At the PBE level, the (11-20) surface of InGaPSb (space group R3m) (4.3 Å film) shows a conduction band minimum below the vacuum level of 3.7 eV.
According to PBEsol, TaVSi4 (space group No. 22) has a N(E) within ~0.4 eV of EF of 0.401 states/eV per atom.
According to LDA, LaTi2BiO6 (space group Pmm2) (remark: doubtful) has a N(E) within ~0.4 eV of EF of 0.325 states/eV per atom.
At the PET-OMAD-S (machine-learned potential) level, the (100) face of LiP5 (space group No. 33) (slab thickness = 10.5 Å) shows a γ_surf of 0.6 J m⁻².
At the PBEsol level, the (311) face of strontiofluorite (strontium fluoride) (slab thickness = 10.6 Å) shows an ionisation energy of 6.6 eV. In the lab, SrF2 (Fm-3m) shows an ionisation energy of 10.96 eV (printed as work function, Fermi energy plus half the gap).
At the PBE level, Hf3TiC2N2 (space group No. 99) shows a N(E) within ~0.2 eV of EF of 0.246 states/eV per atom, a Voigt–Reuss–Hill shear modulus of 187.4 GPa, an E_VRH of 448.9 GPa, an elastic stiffness constant C11 of 487.9 GPa, an elastic stiffness constant C12 of 146.1 GPa and an elastic stiffness constant C13 of 105.2 GPa.
At the SevenNet-0 (machine-learned potential) level, NiBi2 (space group C2/m) shows a heat of formation of -0.1 eV per atom.
According to r²SCAN+D3(BJ), Br substituting for Te in Hf2SSe2Te (space group P3m1) (25% Br) (remark: doubtful) has a N(E) within ~0.4 eV of EF of 0.189 states/eV per atom.
According to LDA (VWN), Sb4Se3TeS2 (space group No. 6) (remark: doubtful: it includes the strain energy of another functional's geometry) has a ΔE_mix vs. P2/m Sb4Se3Te3 and P2/m Sb4Se3S3 of -6.027 meV per atom.
According to LDA, the (010) face of TiSiO4 (titanium orthosilicate) (space group No. 65) (slab thickness = 9.4 Å) has a conduction band minimum below the vacuum level of 7.1 eV.
At the PBE level, cubic zirconium oxysulfide shows a lattice parameter a of 5.744 Å, a crystal density of 4.882 g/cc, a ⟨dNN⟩ of 2.260 Å and a mean interatomic distance between sulfur and its 11 nearest neighbouring atoms of 2.940 Å. As measured, ZrOS (P213) has a = 5.701 Å (single crystal, 295 K, single-crystal X-ray diffraction) and a density of 4.87 g/cm³ (cubic).
According to PBEsol, the (100) face of ZrTiSi2 (space group No. 31) (slab thickness = 7.4 Å) has a ⟨dNN⟩ of 2.491 Å, a geometric slab thickness excluding atomic radii of 5.714 Å and a shortest interatomic distance of 2.377 Å.
According to PBE, AuCu5Sn6 (space group No. 164) has a lattice parameter a of 4.226 Å and a unit-cell parameter c of 15.59 Å.
According to MACE-MPA-0 (machine-learned potential), the (110) face of Ta2O5 (tantalum pentoxide) (space group No. 65) (slab thickness = 11.1 Å) has a γ_surf of 0.6 J m⁻².
At the r2SCAN level, Mg2TiSiO6 (space group No. 146) (remark: doubtful: it includes the strain energy of another functional's geometry) shows a ΔE_mix vs. R3c MgSiO3 and R3c MgTiO3 of -3.427 meV per atom.
At the PBE level, the (100) face of Ga4AlAs4Sb (space group No. 44) (slab thickness = 6.2 Å) shows a calculated bandgap of 0.0 eV.